First-principles data

## TaSbO5 (Pm), +1.6% biaxial strain in the (100) plane
DFT (PBE) results
calculated band gap: 1.33 eV

## CaCuO2 (P4/mmm)
MACE-MPA-0 (machine-learned potential) results
lowest optical phonon at the zone centre (negative if imaginary): 104.7 cm⁻¹

## A-type neodymium oxide
DFT-LDA results
net magnetic moment: 1.20 μB/atom

## intermetallic Y2ScNb (Pmm2)
PET-OMat-S (machine-learned potential) results
formation energy: 0.26 eV/atom

## ordered Hg0.5Mg0.5Se0.5Te0.5 (R3m), +6.75% shear deformation between [11-20] and [0001]
GW (G0W0@PBE) results
calculated band gap: 0.82 eV

## D019 Co3Mo
DFT (PBE) results
volume: 11.5 Å³/atom
observed: volume 11.69 Å³/atom (diffraction)

## ordered GaTe0.25Se0.25S0.5 (P3m1)
DFT-LDA results
shear modulus (Hill average): 20.55 GPa
Young's modulus (Hill average): 51.16 GPa
elastic constant C11: 103.0 GPa
elastic constant C12: 28.47 GPa
elastic constant C13: 13.73 GPa

## intermetallic NiCuAl2 (P4/mmm), (100) in-plane biaxial strain of -1%
MACE-MPA-0 (machine-learned potential) results
lowest optical phonon at the zone centre (negative if imaginary): 136.0 cm⁻¹